DFT results

According to HSE, rock-salt ZnO [Fm-3m, No. 225] has a lattice constant a of 4.274 Å. Measurements on it find a = 4.28 Å (powder, energy-dispersive synchrotron X-ray diffraction).
According to r²SCAN, Ge substituting for Zn (site 1 of 8) in ZnS [P3m1, No. 156] (substituted fraction x = 1/24) has a theoretical widest gap near the Fermi level of 1.724 eV and a theoretical gap between filled and empty levels of 1.724 eV. When undoped ZnS (phase not stated) is measured, the band gap is 3.54 eV (bulk).
At the HSE12 level, In substituting for Sn (site 1 of 2) in Sn3Ta2Se10 [P-1, No. 2] (substituted fraction x = 1/6) shows a density of states within about 0.4 eV of the Fermi level of 0.175 states/eV per atom.
According to PET-MAD-S 1.6 (machine-learned potential), γ-Ge3N4 [Fd-3m, No. 227] has a volume of 9.9 Å³ per atom.
According to DFT-LDA, the (110) surface of MgZr3Ti2 [P4/mmm] (4.3 Å film) has a work function of 3.22 eV.
According to HSE, Sb substituting for Te (4-fold site) in VCr4Te8 [P-3m1, No. 164] (substituted fraction x = 1/16) (remark: doubtful: it includes the strain energy of another functional's geometry) has a substitution energy of 1.25 eV.
At the HSE level, a neutral vacancy on the S sublattice in LaRbS2 [R-3m, No. 166] (28-atom simulation cell) (remark: doubtful: the moment doesn't fit the electron count, so bands are partly filled on this k-mesh) shows a theoretical widest gap near the Fermi level of 2.359 eV, a theoretical gap between filled and empty levels of 0.000 eV, a net spin moment of the cell of 0.750 μB and a largest spin moment on one atom of 0.034 μB. Measurements on LaRbS2 (R-3m) find an optical gap of 3.84 eV (at room temperature, from photoluminescence excitation spectra, on an Eu-doped single crystal).
According to GGA-PBEsol, Bi substituting for Se (site 7 of 7) in a sheet of Sn4SSe7 (1 in 21) (remark: doubtful) has a substitution energy of 1.56 eV.
At the GGA-PBEsol level, the (100) surface of CsAgCl2 [P4/nmm] (5.0 Å film) shows an ionization potential of 5.67 eV.
At the HSE level, Na substituting for In (11-fold site) in In3Ni2 [P-3m1, No. 164] (substituted fraction x = 1/27) shows a substitution energy of 1.29 eV.
At the r²SCAN level, HfZrGa2 [I41md] shows an elastic constant C33 of 287.2 GPa, an elastic constant C44 of 70.89 GPa, a Poisson's ratio (Hill average) of 0.227, a longitudinal speed of sound in a polycrystal of 5.174 km/s, a transverse speed of sound in a polycrystal of 3.076 km/s and an elastic Debye temperature of 381.3 K.
At the r²SCAN level, Te substituting for Se in rock-salt MgSe (substituted fraction x = 1/27) shows a substitution energy of 1.25 eV.
At the mBEEF level, RhPt [I41/amd] shows a density of states within about 0.4 eV of the Fermi level of 1.502 states/eV per atom.
According to GGA-PBEsol, the (010) surface of B4NP2As [Cm] (6.1 Å film) has a surface energy of 0.64 J/m².
At the r²SCAN level, a Pt4CoV5(110) slab [P4/mmm, No. 123] (7.5 Å thick film) shows a theoretical band gap of 0.00 eV.
According to r²SCAN, Co substituting for Sn in NiAs-type SnIr (5.56% Co-doped) has a lattice constant a of 3.968 Å, a lattice constant c of 5.631 Å, a mean distance from the doped site to its 6 nearest neighbours of 2.564 Å and a change in volume per atom of -1.107 %.
At the BEEF-vdW level, MgLuAlO4 [R3m] shows a mean electron mass of 0.39 electron masses.
At the r²SCAN level, neutral interstitial Pt in PtSeTe [P3m1, No. 156] (pure-element reservoirs, 45-atom supercell) (remark: doubtful: it includes the strain energy of another functional's geometry) shows a defect formation energy of 1.32 eV.
At the DFT-LDA level, Co substituting for Ru (site 4 of 9) in Ir5Ru9 [P3m1, No. 156] (11.1% Co-doped) shows a density of states within about 0.4 eV of the Fermi level of 0.955 states/eV per atom, a spin polarisation near the Fermi level of -1.19 % and a largest spin moment on one atom of 1.282 μB.
At the PET-OMat-S (machine-learned potential) level, a neutral vacancy on the Ru sublattice in CuRu2Nb [P4/mmm, No. 123] (pure-element reservoirs, 32-atom supercell) shows a defect formation energy of 1.34 eV.
According to CAM-B3LYP, ScY5N6 [C2/m, No. 12] has a theoretical widest gap near the Fermi level of 3.873 eV and a theoretical gap between filled and empty levels of 3.873 eV.
According to PET-OMat-S (machine-learned potential), an ordered Hf0.5Zr0.5NbSn(100) slab [I4mm, No. 107] (4.0 Å thick film) has a surface energy of 1.68 J/m².
According to r2SCAN+rVV10, a two-dimensional crystal of ordered GeS0.375Se0.375Te0.25 [Cm, No. 8] (2 ML) has a mean distance to the nearest neighbour of 2.515 Å, a height between the outermost atoms of 19.27 Å and a mean spacing of the layers of 11.04 Å.
According to GGA-PBEsol, Si4CSn2Ge [Cm, No. 8] has a bulk modulus of 74 GPa.
At the BEEF-vdW level, a neutral vacancy on the Y sublattice (site 2 of 2) in ordered YTe0.5Se0.5 [R3m, No. 160] (28-atom simulation cell) shows a density of states within about 0.4 eV of the Fermi level of 0.365 states/eV per atom.
According to r²SCAN, Co3IrRu3Ta [P-4m2, No. 115] has a lattice constant a of 3.682 Å and a lattice constant c of 7.584 Å.
According to HSEsol, a Cu6Pt(10-11) slab [R-3, No. 148] (12.9 Å thick film) has a work function of 4.39 eV.
At the GGA-PBEsol level, Sn2SrRb2Se4 [C2/m, No. 12] (remark: doubtful) shows a hole mass (harmonic mean over directions) of 0.575 m_e.
At the r²SCAN level, Au4Ag5 [I4/mmm] shows a volume of 17.4 Å³ per atom.
At the DFT-LDA level, the (10-10) surface of PdNi2 [P-3m1] (9.0 Å film) shows a density of states within about 0.2 eV of the Fermi level of 1.811 states/eV per atom, a spin polarisation near the Fermi level of -70.96 % and a largest spin moment on one atom of 0.814 μB.
According to TPSS, FeBaSi3 [I4mm, No. 107] has a density of states within about 0.4 eV of the Fermi level of 0.830 states/eV per atom.
According to GGA-PBEsol, a NbSiC2(100) slab [Pmn21, No. 31] (4.8 Å thick film) has a density of states within about 0.2 eV of the Fermi level of 0.256 states/eV per atom.